Simulation summary

Q: What does GGA-PBE give for NbVCSn (P3m1) (at 12 GPa)?
A: The net magnetic moment is 0.12 μB/atom.

Task: estimate the HSE result for CdI2-type FeBr2 (ε_[11-20] = +1%, uniaxial).
Answer: net magnetic moment 1.33 μB/atom
When unstrained FeBr2 (P-3m1) is measured, the saturation moment per atom is 1.416 μB (in a saturating field, 4.2 K, magnetization above the metamagnetic transition at 3.15 T).

Q: What does vdW-DF-cx give for La2MnVO6 (No. 123)?
A: The net magnetic moment is 0.48 μB/atom.

Task: estimate the PBE+U result for Cs2TlMnF6 (R-3m).
Answer: net magnetic moment 0.40 μB/atom